Computed values

We ran DFT (r2SCAN) on tetragonal nickel germanide (NiGe) in P4/nmm and found that its width of the photon-energy range with hyperbolic dispersion is 0.00 eV and its average interband dielectric loss factor ε″ over the 800–2500 nm band is 26.
When rhombohedral cobalt iron protactinium oxide (Co2FePaO6) in R3 is calculated with r2SCAN+U, the magnetic moment is 0.5 μB per atom.
We ran DFT (r2SCAN) on double perovskite Ba2YNbO6 and found that its rigidity modulus is 84.9 GPa, its Young's modulus E is 214 GPa, its Poisson coefficient is 0.26, its mass density is 6.06 g/cm^3, its B is 148 GPa and its universal anisotropy is 0.22. As measured, Ba2YNbO6 (Fm-3m) has a Young's modulus of 217 GPa (nanoindentation) and a density of 6.11 g/cm³.
When monoclinic KMoSbO5 in P2_1/c is calculated with hybrid DFT (HSE06), the computed direct gap Eg^dir is 4.49 eV, the computed band gap with SOC is 4.46 eV and the computed lowest direct bandgap including spin-orbit interaction is 4.48 eV.
When trigonal TlU(AsO4)2 in P-3m1 is calculated with r2SCAN+U shifted to the HSE06 gap, the refractive index for 589 nm light polarised normal to the c axis is 1.85 and the index of refraction for c-polarized light (589 nm) is 1.91.
We ran DFT (r2SCAN) on tetragonal NpOSe in P4/nmm and found that its ⟨q_Bader⟩(Np) is 2.23 e, its ⟨q_Bader⟩(O) is -1.26 e and its ⟨q_Bader⟩(Se) is -0.96 e.
We ran r2SCAN+U on UAm3O7 in Cmcm and found that its computed band gap Eg is 0.2 eV.
When the Mössbauer signal from 193Ir nuclei in monoclinic intermetallic Ta6Mo3Ir in P2_1/m is calculated with DFT (r2SCAN), the δ(Ir) relative to metallic Ir is 1.23 mm/s.
We ran DFT (r2SCAN) on monoclinic strontium hafnium sulfide (SrHfS3) in P2_1/m and found that its mean atomic volume is 24 Å³/atom.
We ran DFT (r2SCAN) on orthorhombic intermetallic SrPd2In4 in Pnma and found that its average volume of strontium atoms by Bader partitioning is 18.7 Å^3, its average volume of palladium atoms by Bader partitioning is 23.4 Å^3 and its average volume of indium atoms by Bader partitioning is 23.0 Å^3.
When monoclinic radium lanthanum cobalt oxide (RaLaCo2O5) in C2/m is calculated with r2SCAN+U shifted to the HSE06 gap, the index of refraction for c-polarized light (589 nm) is 2.26, the index of refraction for b-polarized light (589 nm) is 2.32 and the n (E ∥ a, λ = 589 nm) is 2.50.
When Sc2GeBr2 in R-3m is calculated with r2SCAN+rVV10, the ⟨q_Bader⟩(Sc) is 1.67 e, the ⟨q_Bader⟩(Ge) is -1.88 e and the ⟨q_Bader⟩(Br) is -0.73 e.